* zinc orthogermanate (R-3): DFT-r2SCAN volume per atom 13.3 Å^3/atom; vs expt.: volume 13.41 Å³/atom (diffraction)
* cubic caesium lead chloride: SCAN volume per atom 36.0 Å^3/atom; vs expt.: volume 35.22 Å³/atom (diffraction)
* xenotime holmium(III) phosphate: revPBE+D3 volume per atom 11.9 Å^3/atom; vs expt.: volume 11.86 Å³/atom (diffraction)
* shandite Co3S2Sn2: DFT (LDA) volume per atom 14.6 Å^3/atom; vs expt.: volume 15.54 Å³/atom (diffraction)
* As2Mn2Zn (P-3m1): DFT-r2SCAN volume per atom 19.5 Å^3/atom; vs expt.: volume 19.13 Å³/atom (diffraction)
* bismuthyl iodate (Pca21): PBE+D3 volume per atom 15.0 Å^3/atom; vs expt.: volume 14.96 Å³/atom (296 K, diffraction)
* MnO4V2 (Fd-3m): DFT-r2SCAN volume per atom 10.9 Å^3/atom; vs expt.: volume 11.04 Å³/atom (diffraction)
* B1 strontium monosulfide: PET-OMat (a learned potential that was trained on PBE), at its own relaxed structure and not DFT's volume per atom 27.8 Å^3/atom; vs expt.: volume 27.26 Å³/atom (diffraction)